DFT results

r2SCAN+rVV10 predicts that BiSiTe3 (space group P-31m, No. 162) has a volume per atom of 34 A^3/atom.
r2SCAN meta-GGA predicts that Nb3In2S6 (space group P-62m, No. 189) has a volume per atom of 23 A^3/atom.
r2SCAN+rVV10 predicts that 2H-MoSe2 (space group P63/mmc) has a volume per atom of 21 A^3/atom.
r2SCAN meta-GGA gives Al3Dy2Si2 (space group C2/m, No. 12) a volume per atom of 19 A^3/atom. In experiments on it, the volume is 18.78 Å³/atom (diffraction).
r2SCAN meta-GGA gives cadmium metaarsenate (space group P-31m, No. 162) a volume per atom of 11 A^3/atom. Experimentally, it has a volume of 10.91 Å³/atom (293 K, diffraction).
r2SCAN+rVV10 predicts that P2-type sodium cobalt oxide has a volume per atom of 9 A^3/atom.
r2SCAN meta-GGA predicts that GaCo6La12 (space group Im-3, No. 204) has a volume per atom of 27 A^3/atom.
r2SCAN meta-GGA gives HgNaAsO4 (space group Cmcm, No. 63) a volume per atom of 14 A^3/atom.